Computed values

γ-BeLi2SiO4 was studied in r²SCAN, where its formation energy equals -2.8 eV/atom.
Within r²SCAN, Li2SnS3 [C2/c] (remark: the crystal is unstable) is found to have an energy to give off solid S of 0.68 eV per S atom.
Within r2SCAN+U, MnBa2F6 (01-11) [P-3m1, No. 164] is found to have an ionization potential of 5.3 eV.
Within r²SCAN, Be15Ni2Ti2 [R-3m, No. 166] is found to have a volume of 9 Å³/atom.
TiSe [Pnma] was studied in r²SCAN, where its magnetic moment equals 0.0 μB/atom.
V2TlTe4 [C2/m, No. 12] was studied in r2SCAN+rVV10 (remark: the magnetic order is undecided), where its magnetic moment equals 0.0 μB/atom.
Within r²SCAN, Na4LiH5 [Immm] is found to have a formation energy of -0.3 eV/atom.
Within r²SCAN, V3B4 [Immm, No. 71] is found to have a volume of 8 Å³/atom. In experiments on it, the volume is 8.62 Å³/atom (295 K, diffraction).
Ag3SrF6 [Cmmm, No. 65] was studied in HSE06, where its computed least direct gap equals 1.43 eV.
NaKS2O7 [P-1, No. 2] was studied in HSE06, where its computed least direct gap equals 7.70 eV.
Within r²SCAN, Nb5Ba2O9 [P4/mmm, No. 123] is found to have a formation energy of -2.8 eV/atom.
The (10-12) surface of Zr5Al3N [P63/mcm] was studied in r²SCAN, where its surface energy equals 1.9 J/m2.
Within PBEsol, MoSc2 [P4/nmm, No. 129] is found to have a formation energy of 0.0 eV/atom.
Within r²SCAN, Al2InP3 [Imm2, No. 44] is found to have a formation energy of -0.6 eV/atom.
Within r²SCAN, HgLiPS4 (1 0 0) [I-4, No. 82] is found to have an ionization potential of 6.3 eV.
As2TeSe2 [C2/m, No. 12] was studied in rev-vdW-DF2, where its volume equals 26 Å³/atom.
Within HSE06, SnTl2S3 [Cmcm, No. 63] is found to have a computed band gap of 1.6 eV. As measured, SnTl2S3 (C2/m) has a band gap of 1.44 eV (indirect).
Within r²SCAN, C54-TiSi2 (0 0 1) is found to have a work function of 3.6 eV. Experiment gives TiSi2 (Fddd) a work function of 3.95 eV.
Within r2SCAN+rVV10, the (116) surface of NdPt2In7 [I4/mmm] is found to have a work function of 4.2 eV.
Within an optimally tuned hybrid (PBE-based), Bi2SiO5 [Cmc21, No. 36] is found to have a tuned share of exact exchange at short range of 28.7 % and a spread of the Wannier function that it's tuned on of 1.05 Å².
ZnNi3YB (11-22) [P6/mmm, No. 191] (non-spin-polarized) was studied in r²SCAN, where its surface energy equals 1.9 J/m2.
Sb2S3O10 (4 0 -1) [C2/c, No. 15] was studied in r²SCAN, where its surface energy equals 0.2 J/m2.
Within r2SCAN+U, VLi2OF4 [Cmcm, No. 63] is found to have a density of 2.92 g/cm³ and an energy above competing phases of 27 meV/atom.
GaInMgTe4 [I-4, No. 82] was studied in derived from the RPA on the volume (on r2SCAN's orbitals), where its density by the RPA equals 5.14 g/cm³.